Simulation summary

Q: What does r2SCAN give for K2AgTaS4 (Fddd)?
A: The average volume per atom is 28.1 Å3/atom.
Experiment gives it a volume of 27.69 Å³/atom (diffraction).

Q: What does PBEsol give for ScYAl2O6 (P4/mmm)?
A: The heat of formation is -3.09 eV per atom.

Task: estimate the PBE result for orthorhombic perovskite barium metatitanate (-3% isotropic strain within the (001) plane).
Answer: average volume per atom 12.8 Å3/atom
Measurements on unstrained BaTiO3 (Amm2) find a volume of 12.87 Å³/atom (diffraction).

Q: What does PBEsol give for tungstia (WO3) (Cmcm) (+2.4% isotropic strain within the (010) plane)?
A: The calculated E_gap is 1.03 eV.
Experiment gives WO3 (P21/c) a band gap of 2.7 eV (n-type).

Task: estimate the revPBE result for Ga8P5As3 (Pm) (+1.5% biaxial strain in the (100) plane, other dimensions held).
Answer: calculated minimum direct energy gap 0.602 eV

Q: What does MACE-MPA-0+D3(BJ) (machine-learned potential) give for HfSiC2 (P3m1) (remark: without LO-TO splitting)?
A: The ω_max(Γ) is 739 cm-1.

Task: estimate the LDA result for LiInO2 (R-3m) (remark: doubtful).
Answer: mh* (harmonic average over directions) 1.064 m0

Task: estimate the PBEsol result for silicon(IV) oxide (SiO2) (Ama2) (+2% isotropic strain within the (100) plane).
Answer: longest Si bond length in the first coordination shell 1.620 angstrom and relative change in the (100) interplanar spacing -0.129 %

Task: estimate the LDA result for L12 PdAu3.
Answer: heat of formation -0.07 eV per atom
Measurements on PdAu3 (alloy, Fm-3m) find a formation enthalpy of -32 kJ/mol, or -0.082 eV/atom (298 K, direct reaction calorimetry).

Q: What does rev-vdW-DF2 give for PtNi4Al5 (P4/mmm)?
A: The average volume per atom is 12.5 Å3/atom.

Q: What does r2SCAN give for ordered Hg0.25Zn0.75Se0.5Te0.5 (Pmm2) (-1% isotropic strain within the (001) plane)?
A: The E_strain is 1.155 meV/atom and the average in-plane stress (tensile positive) is -0.668 GPa.

Task: estimate the WC result for HfCoNiSi2 (I-4m2) (-2.4% isotropic strain within the (001) plane).
Answer: D(E) averaged from about 0.2 eV below to about 0.2 eV above EF 0.677 states/eV per atom

Q: What does LDA give for ordered MoSe0.5S1.5 (P3m1) (biaxially strained by +1.6% in the (0001) plane, cell otherwise fixed) (remark: doubtful: it includes the strain energy of another functional's geometry)?
A: The E_strain is 19.96 meV/atom.

Q: What does PET-OMat-S (machine-learned potential) give for Co2Al3 (R-3m)?
A: The VRH shear modulus G is 57.33 GPa, the Hill-averaged Young's modulus is 149.3 GPa, the elastic tensor component C11 is 194.8 GPa, the elastic tensor component C12 is 103.2 GPa, the elastic tensor component C13 is 65.71 GPa and the elastic tensor component C33 is 276.8 GPa.

Task: estimate the HSE06@PBE result for Na2TaNbO6 (R3) (+1.5% biaxial strain in the (0001) plane).
Answer: calculated E_gap 4.52 eV

Q: What does LDA give for cubic perovskite rubidium copper trifluoride?
A: The heat of formation is -2.26 eV per atom.